Simulation summary

| formula | symmetry | case | method | result | experiment |
|---|---|---|---|---|---|
| MgScInSe4 | Imma | - | an optimally tuned hybrid with spin-orbit coupling | theoretical bandgap 1.99 eV | - |
| monoclinic Na3Fe5O9 | No. 15 | - | r²SCAN+U | magnetization M 0.00 Bohr magnetons per atom | - |
| tetragonal Hf2Ni2AlSb | No. 122 | temperature: 300, doping: 20 | DFT (r2SCAN) | Fermi surface complexity factor at 300 K for an electron concentration of 10²⁰ cm⁻³ 4.0; n-type power factor anisotropy at 300 K (best-axis peak over worst-axis value at the same doping) 1.1; p-type Fermi surface complexity factor Nv*K* at 10²⁰ cm⁻³ and 300 K 4.2; best-to-worst-axis S²σ ratio at 300 K, at the hole concentration that maximizes the best-axis S²σ 1.9 | - |
| NaInSe2 | R-3m | - | DD-r²SCANH with spin-orbit coupling | theoretical bandgap 2.22 eV | - |
| monoclinic YBi3O6 | No. 13 | - | r²SCAN+U | theoretical minimum direct band gap 1.84 eV | - |
| Zr3O3N2 | P-1 | - | DFT (r2SCAN) | modulus of rigidity (G) 69 GPa; Young's modulus (Y) 183 GPa | - |
| orthorhombic FeIrSi | No. 62 | - | DFT (r2SCAN) | compression modulus 203 GPa | - |
| tetragonal Ta3Re2 | No. 139 | - | DFT (r2SCAN) | average volume per atom 16.5 A^3/atom | - |
| tetragonal BiOCl | P4/nmm | - | r²SCAN+D4 | average volume per atom 18.7 A^3/atom | volume 18.49 Å³/atom (293 K, diffraction) |
| Cs2GeCl4 | C2/m | - | r²SCAN+rVV10 | magnetization M 0.00 Bohr magnetons per atom | - |
| orthorhombic SrLaInS4 | No. 62 | - | DFT (r2SCAN) | average volume per atom 24.5 A^3/atom | - |
| rhombohedral GaTe | No. 166 | - | an optimally tuned hybrid (PBE-based) | optimally tuned αSR 27.1 %; spread Ω of the Wannier function used in the optimal tuning 3.63 Å² | - |